Calculated properties

We ran SevenNet-l3i5 (machine-learned potential) on TiBiFe2O6 in R3 and found that its G_Hill is 30.89 GPa, its Hill-averaged Young's modulus is 85.90 GPa, its elastic stiffness c11 is 224.7 GPa, its elastic stiffness c12 is 125.2 GPa, its elastic stiffness c13 is 89.50 GPa and its elastic stiffness c33 is 155.4 GPa.
We ran PET-OMat-S (machine-learned potential) on PbGa2O4 in Cc (-1.5% (001) biaxial strain) and found that its average volume per atom is 16 Å³/atom. Measurements on unstrained PbGa2O4 (P1) find a volume of 15.07 Å³/atom (diffraction).